At the r2SCAN level, Li substituting for Mg in Mg2Sc3Cu [P4/mmm] (1 in 8) shows a substitution energy of 0.6 eV.
At the r2SCAN level, a neutral Hg-on-Se antisite in CdHg3SeTe3 [Amm2] (32-atom cell, from the pure elements) shows an E_f of 1.7 eV.
At the r2SCAN level, Sr-åkermanite (strontium magnesium disilicate) [P4̄2₁m] shows an atomic volume of 14 Å3/atom. Experiment gives Sr2MgSi2O7 (P-421m) a volume of 13.81 Å³/atom (293 K, diffraction).
At the r2SCAN+D4 level, a neutral Na vacancy defect (site 2 of 3) in Na₃HgF₆ [R3] (30-atom supercell, elemental reference states) shows an E_f of 6.4 eV.
At the BEEF-vdW level, the (101̄1) face of zeta-V₄C₃ (slab thickness = 12.5 Å) shows an average DOS within approximately ±0.2 eV of the Fermi level of 0.580 states/eV per atom.
At the r2SCAN level, Te-site Se in Pd₇GaAs₂Te₂ [I4/mmm] (1/4 substitution) shows a cell length a of 3.905 Å, a c lattice constant of 29.18 Å, an avg. dopant–NN distance (5 neighbors) of 2.734 Å and an atomic volume change ΔΩ/Ω0 of -1.281 %.
According to PET-OMat-S (machine-learned potential), B-site P in Rh₆BSn₄ [P6₃/mmc] (1/4 substitution) has a substitution energy of 0.1 eV.
At the r2SCAN level, the (110) face of TiTaNbRh [F4̄3m] (slab thickness = 8.9 Å) shows a work function φ of 4.4 eV.
At the PBEsol level, a thin (110)-oriented layer of V₂MoMn (thickness ≈ 8 Å, Fe substituted for the outermost Mn) shows a work function φ of 4.7 eV.
At the r2SCAN level, Sc-site Hf in ScTaCr₄ [F4̄3m] (1/4 substitution) shows a substitution energy of -0.7 eV.
According to WC, a neutral Al-on-Cu antisite (next to 3 Ag and 9 Cu) in Ag₃Cu₂Al₃ [P3m1] (32-atom supercell, elemental reference states) (remark: doubtful: it includes the strain energy of another functional's geometry) has an E_f of -1.0 eV.
According to HISS, the (101̄0) face of WCr₂ [P6₃/mmc] (slab thickness = 8.2 Å) (remark: doubtful: it includes the strain energy of another functional's geometry) has a specific surface energy of 3.6 J m-2.
At the SG4 level, the (001) face of CaCoGa₄ [Pmma] (slab thickness = 20.3 Å) shows a work function φ of 3.1 eV.
At the PBEsol level, Ru2CoAl3 [Fmmm] (remark: doubtful) shows an average DOS within approximately ±0.4 eV of the Fermi level of 0.688 states/eV per atom.
At the HSE06 level, VW3O8 [Immm] shows a magnetization M of 0.1 μ_B/atom.
At the r2SCAN level, a neutral Li interstitial in K₂MgCoH₆ [P3̄] (30-atom supercell, elemental reference states) shows an E_f of 0.9 eV.
At the TPSS level, Nb₂TiGe₂ [P4/mbm] (remark: doubtful: it includes the strain energy of another functional's geometry) shows a ΔHf of -0.6 eV atom⁻¹.
According to PET-OMat-S (machine-learned potential), a neutral Nb vacancy defect in ordered Ta₀.₅Nb₀.₅W₃ [Cmmm] (32-atom supercell, elemental reference states) has an E_f of 4.5 eV.
According to PBEsol, Fe substituting for In in rock-salt InP [Fm-3m] (12.5% Fe) has an average DOS within approximately ±0.4 eV of the Fermi level of 0.667 states/eV per atom, a near-EF spin polarization of -17.73 %, a M_tot per cell of 1.497 μ_B and a max. atomic spin moment ms of 1.305 μ_B.
At the MS-B86bl level, a sheet of HfSeTe [Pm] (1 layer) shows a theoretical band gap of 0.0 eV.
According to r2SCAN+SOC, Ag-site Au (5-fold site) in La₂Ag₃InAl₄ [P4̄m2] (1/12 substitution) (remark: doubtful: it includes the strain energy of another functional's geometry) has a substitution energy of -1.4 eV.
According to r2SCAN, the (100) face of ScCuOS [P4/nmm] (slab thickness = 14.4 Å) (remark: doubtful: the cells may differ in a second way, such as a distortion that only some of them made, so their differences needn't come from the stated change) has a specific surface energy of 0.7 J m-2.
At the r2SCAN level, HfTiMoSi₆ [P2] shows an average DOS within approximately ±0.4 eV of the Fermi level of 0.270 states/eV per atom.
According to PBEsol, a neutral Sn vacancy in Rb4Zn2PbSn [Amm2] (32-atom cell, from the pure elements) (remark: doubtful) has an E_f of 1.8 eV.